Cs$_{2}$KTiF$_{6}$ (Fm$\bar{3}$m), (111) biaxial strain, ε = -2.25% by optB86b-vdW+SOC => net magnetization 0.10 μB/atom
Heusler MnCo$_{2}$Si (Fm$\bar{3}$m) by HSE06 hybrid DFT => net magnetization 1.26 μB/atom [observed: saturation moment per atom = 1.268 μB (L2_1 full Heusler, 4 K, neutron diffraction)]
Ba$_{4}$TeSI$_{2}$ (P$\bar{1}$) by r2SCAN meta-GGA => calculated band gap 0.00 eV
Ba2MgSe2F2 (P-4m2), on the lattice of Ba2CdSe2F2 by GGA-PBEsol => calculated E$_{g}$^dir 2.539 eV
Ga$_{5}$N$_{3}$As$_{2}$ (R3m) by r2SCAN meta-GGA => formation energy from the elements -0.23 eV atom⁻¹
Sn (C2/m) by DFT-LDA => lowest q = 0 optical phonon frequency ν$_{opt}$ (minus sign if imaginary) 28.20 cm⁻¹
Ti$_{8}$C$_{2}$N$_{3}$ (C2/m), at 6 gigapascals by GGA-PBEsol => volume 11.3 Å3/atom
Ga$_{2}$AlP$_{3}$ (Cm), at 4 gigapascals by GLLB-SC (remark: doubtful) => electron effective mass m* 0.30 m_0